DFT results

formula	symmetry	system	lab value	theory	elastic constant C33 [GPa]	elastic constant C44 [GPa]	Poisson's ratio (Hill average)	longitudinal speed of sound in a polycrystal [km/s]	transverse speed of sound in a polycrystal [km/s]	elastic Debye temperature [K]
Na2BrI	P4/mmm	-	-	vdW-DF3-opt2	43.91	8.20	0.261	3.152	1.793	191.5
KCdN3O6	R3	-	-	GGA-PBEsol	38.59	17.64	0.350	3.807	1.829	255.8
Al1 Mg3 Sc4	P4/mmm, no. 123	-	-	r²SCAN	72.29	69.17	0.238	6.379	3.742	439.7
Ga3 Hf1 Zn3	R-3m, no. 166	-	-	GGA-PBEsol	155.0	36.49	0.259	4.435	2.528	322.7
La2 Ni1 Pb2 Pd1	P-6m2, no. 187	-	-	GGA-PBEsol	66.21	40.77	0.328	3.355	1.697	196.5
Ag1 F3 K2	P-3m1, no. 164	-	-	GGA-PBEsol	55.17	6.65	0.429	3.683	1.297	170.5
Ga2 O3	P6_3/mmc, no. 194	-	Ga2 O3 (C2/m): Poisson's ratio = 0.31 (single crystal, resonant ultrasound spectroscopy), Debye temperature = 562 K (single crystal, from elastic constants measured by resonant ultrasound spectroscopy)	LC-ωPBE	378.6	107.7	0.332	7.598	3.812	590.4
Ag2 Al1 Ba1 Mg1	I-4m2, no. 119	-	-	GGA-PBEsol	61.61	23.17	0.365	3.512	1.621	188.1
Al1 Nb2 Ru4 Ti1	R-3m, no. 166	-	-	r²SCAN	388.1	126.8	0.289	6.591	3.591	485.5
Br2 Fr3 H1	P-3m1, no. 164	on the lattice of Fr3HCl2	-	HSE06	19.18	11.37	0.319	2.002	1.032	98.28
Al4 As4 Te1 Zn1	R3m, no. 160	-	-	HSE06	137.9	34.12	0.262	5.416	3.078	353.1
Ca1 Cl6 Hf1	R-3, no. 148	-	-	LDA	51.04	20.29	0.300	3.737	1.995	230.6